Simulation summary

Calculations on CsRbAlF6 (P3m1) with HSE06 yield a calculated bandgap of 0.82 eV.
With HSE06, we obtain for a random alloy of Mg0.938Sn0.062O (Fm-3m) a calculated bandgap of 2.62 eV.
With G0W0 from r2SCAN, plus r2SCAN's shift by spin-orbit coupling, we obtain for chalcopyrite AgInS2 (r2SCAN-optimized structure) a calculated bandgap of 1.70 eV. Measurements on AgInS2 (I-42d) find a band gap of 1.9 eV (chalcopyrite, 298 K, low-temperature form).
Calculations on Ba2CaTaO6 (C2/m) with HSE06 yield a calculated bandgap of 0.25 eV.
With GW (G0W0 from r2SCAN), we obtain for Ba2LaAg5S6 (C2/m) a calculated bandgap of 2.67 eV.
With HSE06, we obtain for Ra2MgRuO6 (Fm-3m) a calculated bandgap of 0.92 eV.
With HSE06, we obtain for Ca8Fe5W3O24 (P-1) a calculated bandgap of 0.27 eV.
With G0W0 from HSE06, we obtain for Ti3O5(OH)2 (C2/m) (after r2SCAN+rVV10 structural relaxation) a calculated bandgap of 5.50 eV. As measured, Ti3O5(OH)2 (layered trititanate, C2/m) has a band gap of 3.65 eV (nanostructure, UV-vis diffuse reflectance).
With HSE06, we obtain for a statistically disordered mixed crystal of Mg0.875Mn0.125Te (P63mc) a calculated bandgap of 3.30 eV.
Calculations on LaMnNi4H7 (F-43m) with HSE06 yield a calculated bandgap of 0.46 eV.
With G0W0 from PBE, we obtain for perovskite HoCoO3 (structure optimized with r2SCAN+U) (remark: 4f levels left out) a calculated bandgap of 0.87 eV.
Calculations on CdZnO2 (P-4m2) with GW (G0W0 from r2SCAN) yield a calculated bandgap of 1.53 eV.